1. wurtzite InN (P63mc): DFT (r2SCAN) arithmetic mean of the Voigt and Reuss shear moduli 56.56 GPa, E_Hill 149.5 GPa, C11 223.0 GPa, C12 109.6 GPa, C13 90.79 GPa, C33 228.0 GPa [lab value: C12 = 104 GPa (wurtzite, 300 K); InN (P63mc): C11 = 225 GPa (film, grazing-incidence inelastic x-ray scattering), C13 = 108 GPa (film, grazing-incidence inelastic x-ray scattering), C33 = 265 GPa (film, grazing-incidence inelastic x-ray scattering)]
2. Bi4ZnCdS8 (I-4): PET-OMAD-S (machine-learned potential) arithmetic mean of the Voigt and Reuss shear moduli 19.57 GPa, E_Hill 52.07 GPa, Γ-point frequency of the computational cell's topmost phonon branch 302.1 cm⁻¹, mixing enthalpy with respect to I-42d Bi2CdS4 and I-42d Bi2ZnS4 3.599 meV per atom, Poisson's ratio (Hill) 0.330, v_L (polycrystal) 3.621 km s⁻¹
3. orthorhombic MoTa3W2Nb4 (Amm2, no. 38): PET-OMat-S (machine-learned potential) arithmetic mean of the Voigt and Reuss shear moduli 46.25 GPa, E_Hill 128.9 GPa, Γ-point frequency of the computational cell's topmost phonon branch 236.0 cm⁻¹, mixing enthalpy with respect to Fmm2 Nb2WMo2 and Fmm2 Nb2WTa2 -24.56 meV per atom, Poisson's ratio (Hill) 0.393, v_L (polycrystal) 4.486 km s⁻¹
4. Sn4Se7S (P3m1): PET-OMAD-S+D3(BJ) (machine-learned potential) (remark: doubtful: it relaxed to a cell whose proportions differ from the given one's by over 8%) arithmetic mean of the Voigt and Reuss shear moduli 20.90 GPa, E_Hill 54.57 GPa, Γ-point frequency of the computational cell's topmost phonon branch 273.2 cm⁻¹, mixing enthalpy with respect to P-3m1 SnS2 and P-3m1 SnSe2 4.194 meV per atom, Poisson's ratio (Hill) 0.306
5. orthorhombic Ge3Si7 (Imm2, no. 44): GFN1-xTB (tight binding) arithmetic mean of the Voigt and Reuss shear moduli 42.32 GPa, E_Hill 108.2 GPa
6. antiperovskite SnSr3O (Pm-3m, no. 221): MACE-MPA-0 (machine-learned potential) arithmetic mean of the Voigt and Reuss shear moduli 36.87 GPa, E_Hill 87.45 GPa, C11 87.51 GPa, C12 25.88 GPa, C44 41.55 GPa, Poisson's ratio (Hill) 0.186
7. tetragonal Al5Ni3 (P4/mmm, no. 123): MACE-MPA-0 (machine-learned potential) arithmetic mean of the Voigt and Reuss shear moduli 44.44 GPa, E_Hill 119.5 GPa, C11 217.1 GPa, C12 73.94 GPa, C13 113.2 GPa, C33 134.5 GPa
8. rhombohedral InScO3 (R32, no. 155): MACE-MPA-0 (machine-learned potential) arithmetic mean of the Voigt and Reuss shear moduli 68.54 GPa, E_Hill 179.9 GPa, C11 270.1 GPa, C12 133.6 GPa, C13 104.8 GPa, C33 226.3 GPa
9. monoclinic HfCl4 (P2/c, no. 13): r2SCAN+rVV10 arithmetic mean of the Voigt and Reuss shear moduli 8.27 GPa, E_Hill 20.64 GPa
10. TaNbMo2As8 (P1): PET-OMAD-S (machine-learned potential) arithmetic mean of the Voigt and Reuss shear moduli 79.54 GPa, E_Hill 199.8 GPa, Γ-point frequency of the computational cell's topmost phonon branch 278.6 cm⁻¹, mixing enthalpy with respect to Cm NbMoAs4 and Cm TaMoAs4 -0.196 meV per atom, Poisson's ratio (Hill) 0.256, v_L (polycrystal) 5.311 km s⁻¹
11. monoclinic Al10As2Sb3P5 (Pm, no. 6): PET-OMAD-S (machine-learned potential) arithmetic mean of the Voigt and Reuss shear moduli 34.00 GPa, E_Hill 87.46 GPa, Γ-point frequency of the computational cell's topmost phonon branch 432.2 cm⁻¹, mixing enthalpy with respect to R3m Al5AsSb4 and R3m Al5AsP4 32.81 meV per atom
12. cubic Ga3AlSb4 (P-43m, no. 215): DFT (PBE) (remark: doubtful: the smearing may have much effect on the result) arithmetic mean of the Voigt and Reuss shear moduli 26.42 GPa, E_Hill 64.69 GPa, Poisson's ratio (Hill) 0.224, theoretical Vickers hardness (H_v, empirical model) 3.990 GPa, v_L (polycrystal) 3.858 km s⁻¹, polycrystalline transverse sound velocity 2.300 km s⁻¹
13. rhombohedral AlScY2O6 (R3, no. 146): MACE-MPA-0 (machine-learned potential) arithmetic mean of the Voigt and Reuss shear moduli 77.95 GPa, E_Hill 196.7 GPa, C11 304.3 GPa, C12 137.6 GPa, C13 75.21 GPa, C33 154.6 GPa
14. monoclinic Sb2SeSTe (P2/m, no. 10): PET-MAD-S 1.6+D3(BJ) (machine-learned potential) arithmetic mean of the Voigt and Reuss shear moduli 19.67 GPa, E_Hill 49.93 GPa, Γ-point frequency of the computational cell's topmost phonon branch 248.5 cm⁻¹, mixing enthalpy with respect to R-3m Sb2Se2Te and R-3m Sb2S2Te 1.294 meV per atom, Poisson's ratio (Hill) 0.270
15. triclinic ZnCd2MgTe2S2 (P1, no. 1): PET-OMat-S (machine-learned potential) arithmetic mean of the Voigt and Reuss shear moduli 17.84 GPa, E_Hill 47.30 GPa, Γ-point frequency of the computational cell's topmost phonon branch 324.3 cm⁻¹, mixing enthalpy with respect to I-4 MgCd2ZnTe4 and I-4 MgCd2ZnS4 24.12 meV per atom, Poisson's ratio (Hill) 0.326, v_L (polycrystal) 3.865 km s⁻¹
16. orthorhombic GaAlIn2PAs3 (Pmm2, no. 25): DFT (PBEsol) arithmetic mean of the Voigt and Reuss shear moduli 34.34 GPa, E_Hill 87.75 GPa, mixing enthalpy with respect to Pmm2 In2Ga2PAs3 and Pmm2 In2Al2PAs3 4.589 meV per atom, Poisson's ratio (Hill) 0.278, theoretical Vickers hardness (H_v, empirical model) 5.186 GPa, v_L (polycrystal) 4.771 km s⁻¹
17. zinc-blende SiGe (F-43m): DFT (PBEsol) arithmetic mean of the Voigt and Reuss shear moduli 56.30 GPa, E_Hill 137.3 GPa, C11 137.8 GPa, C12 53.64 GPa, C44 68.41 GPa, Poisson's ratio (Hill) 0.220
18. tetragonal Pb2SnGeSe4 (P4/mmm, no. 123): DFT (r2SCAN) arithmetic mean of the Voigt and Reuss shear moduli 32.62 GPa, E_Hill 81.29 GPa, Γ-point frequency of the computational cell's topmost phonon branch 107.2 cm⁻¹, Poisson's ratio (Hill) 0.246, v_L (polycrystal) 3.722 km s⁻¹, polycrystalline transverse sound velocity 2.161 km s⁻¹
19. Ag3Cu3Sn2 (Pmm2): MACE-MPA-0 (machine-learned potential) arithmetic mean of the Voigt and Reuss shear moduli 22.30 GPa, E_Hill 61.18 GPa
20. hexagonal RhFeSi (P-62m, no. 189): SevenNet-l3i5 (machine-learned potential) arithmetic mean of the Voigt and Reuss shear moduli 45.81 GPa, E_Hill 125.7 GPa, C11 252.7 GPa, C12 158.9 GPa, C13 143.8 GPa, C33 155.8 GPa
21. trigonal Zn2SeTe (P3m1, no. 156): PET-OMAD-S (machine-learned potential) arithmetic mean of the Voigt and Reuss shear moduli 24.81 GPa, E_Hill 64.66 GPa, C11 90.33 GPa, C12 41.37 GPa, C13 30.62 GPa, C33 107.0 GPa
22. CdPb3S2Se2 (I4/mmm): DFT (PBEsol) arithmetic mean of the Voigt and Reuss shear moduli 28.98 GPa, E_Hill 74.71 GPa, Γ-point frequency of the computational cell's topmost phonon branch 154.4 cm⁻¹, Poisson's ratio (Hill) 0.289, v_L (polycrystal) 3.551 km s⁻¹, polycrystalline transverse sound velocity 1.935 km s⁻¹
23. CdZnO2 (P3m1): SevenNet-l3i5 (machine-learned potential) arithmetic mean of the Voigt and Reuss shear moduli 25.76 GPa, E_Hill 71.68 GPa, C11 138.3 GPa, C12 87.50 GPa, C13 90.74 GPa, C33 184.6 GPa
24. HfZrTi2S8 (P2): GFN1-xTB (tight binding) arithmetic mean of the Voigt and Reuss shear moduli 38.40 GPa, E_Hill 98.14 GPa, Γ-point frequency of the computational cell's topmost phonon branch 371.3 cm⁻¹
25. monoclinic Pd2TeS3 (P21, no. 4): MACE-MPA-0 (machine-learned potential) arithmetic mean of the Voigt and Reuss shear moduli 23.40 GPa, E_Hill 64.07 GPa, Γ-point frequency of the computational cell's topmost phonon branch 273.2 cm⁻¹
26. In4TeSe2S (Pm): MACE-MPA-0+D3(BJ) (machine-learned potential) arithmetic mean of the Voigt and Reuss shear moduli 13.20 GPa, E_Hill 33.30 GPa, Γ-point frequency of the computational cell's topmost phonon branch 254.3 cm⁻¹, mixing enthalpy with respect to Pm In4Se3S and Pm In4Te3S 6.172 meV per atom, Poisson's ratio (Hill) 0.261
27. monoclinic Nb3TaN4O4 (Cm, no. 8): MACE-MPA-0 (machine-learned potential) arithmetic mean of the Voigt and Reuss shear moduli 56.92 GPa, E_Hill 155.4 GPa, Γ-point frequency of the computational cell's topmost phonon branch 880.4 cm⁻¹, mixing enthalpy with respect to C2/m TaNO and C2/m NbNO -2.495 meV per atom, Poisson's ratio (Hill) 0.365, v_L (polycrystal) 6.852 km s⁻¹
28. cubic CdRbF3 (Pm-3m, no. 221): DFT (PBE) arithmetic mean of the Voigt and Reuss shear moduli 22.77 GPa, E_Hill 60.03 GPa, C11 102.1 GPa, C12 31.37 GPa, C44 16.84 GPa, Poisson's ratio (Hill) 0.318 [lab value: shear modulus = 25.7 GPa (perovskite (cubic), 298 K, Hill average from single-crystal constants, ultrasonic pulse), C11 = 109.6 GPa, C12 = 37.3 GPa, C44 = 20.4 GPa, Poisson's ratio = 0.316 (perovskite (cubic), 298 K, Hill average from single-crystal constants, ultrasonic pulse)]
29. tetragonal SnCa6GeO2 (P4/mmm, no. 123): DFT (PBEsol) (remark: doubtful) arithmetic mean of the Voigt and Reuss shear moduli 47.87 GPa, E_Hill 114.0 GPa, C11 129.1 GPa, C12 21.72 GPa, C13 33.21 GPa, C33 119.1 GPa
30. cubic InP (F-43m, no. 216): PET-OMAD-S (machine-learned potential) arithmetic mean of the Voigt and Reuss shear moduli 31.63 GPa, E_Hill 81.37 GPa, C11 90.39 GPa, C12 49.94 GPa, C44 42.69 GPa, Poisson's ratio (Hill) 0.286 [lab value: shear modulus = 33 GPa, Young's modulus = 89 GPa, C11 = 102.2 GPa (zinc-blende, single crystal, 298 K, average of three measurements, ultrasound velocity), C12 = 57.6 GPa (cubic ZnS structure), C44 = 46 GPa, Poisson's ratio = 0.36]
31. rhombohedral SnPbI6 (R3, no. 146): PET-OMAD-S+D3(BJ) (machine-learned potential) arithmetic mean of the Voigt and Reuss shear moduli 7.12 GPa, E_Hill 18.70 GPa, C11 24.11 GPa, C12 9.08 GPa, C13 13.64 GPa, C33 33.30 GPa
32. orthorhombic Fe2Mn (Fmmm, no. 69): PET-OMat-S (machine-learned potential) arithmetic mean of the Voigt and Reuss shear moduli 78.76 GPa, E_Hill 204.4 GPa, Poisson's ratio (Hill) 0.298, v_L (polycrystal) 5.770 km s⁻¹, polycrystalline transverse sound velocity 3.097 km s⁻¹, Debye temperature from elastic wave velocities 459.8 K